First-principles data

Q: What does SCAN give for tetragonal BaTiO3 in P4mm (at 4 GPa)?
A: The cell volume per atom is 12.6 Å^3/atom.
In the lab, BaTiO3 (P4mm) at ambient pressure shows a volume of 12.86 Å³/atom (diffraction).

Task: estimate the DFT (r2SCAN) result for Pb3ZrTi2O9 in Pm (remark: doubtful: it includes the strain energy of another functional's geometry).
Answer: formation enthalpy -2.65 eV atom⁻¹

Q: What does PET-OMAD-S (machine-learned potential) give for Te-I (-0.75% uniaxial strain parallel to [112̄0]) (remark: without LO-TO splitting)?
A: The highest-frequency Γ mode without LO–TO splitting is 131 cm⁻¹.
Experimentally, unstrained Te (P3221) has a highest zone-centre phonon of 141 cm⁻¹ (Raman at room temperature).

Q: What does DFT-PBE give for WMoN₂ in Pmm2, orthorhombic (biaxial ε_∥ = +1%, (001) plane)?
A: The lattice constant a is 2.898 angstrom, the lattice parameter b is 2.906 angstrom, the unit-cell parameter c is 4.944 angstrom, the D_calc is 12.28 g/cc, the mean distance to the closest neighbouring atom is 2.185 angstrom and the shortest center-to-vertex distance in the N coordination polyhedron is 2.160 angstrom.